Computed values

crystal, space group, system, experiment, method, remark, result
Cd2InAl3O8, R-3m, -, -, r2SCAN+D3(BJ)-ATM, doubtful: it includes the strain energy of another functional's geometry, formation enthalpy -2.5 eV atom⁻¹
Mg2Hg2ZnSe5, R3m, -, -, PBEsol, -, elastic stiffness constant C33 81.21 GPa; elastic stiffness constant C44 13.42 GPa; Hill-averaged Poisson ratio 0.361; polycrystalline P-wave velocity 3.550 km s⁻¹; transverse sound velocity vt of the polycrystalline aggregate 1.657 km s⁻¹; ΘD (elastic) 186.5 K
Y3ZnIn2Al3, P-62m, -, -, SevenNet-l3i5 (machine-learned potential), -, bulk modulus K 67 GPa
BP, P-6m2, under uniaxial strain of -1% in the [1-100] direction, "unstrained BP (zinc blende, F-43m): highest zone-centre phonon 794 cm⁻¹ (300 K, Raman scattering)", LDA, without LO-TO splitting, maximum zone-center phonon frequency (no LO-TO splitting) 1007 cm^-1
KTaO3, Pm-3m, -, -, HSEsol, -, lowest optical-branch frequency at the BZ center (negative for an imaginary mode) 81.44 cm^-1
In3Ga3P4As2, P3m1, -, -, SCAN, -, computed VBM–CBM gap 0.4 eV
CaS3, Aea2, -, -, PBEsol+D3(BJ), -, electron effective mass m* 0.58 m_0
CaSiAs2, I-42d, -, -, LDA, -, volume 23 A^3/atom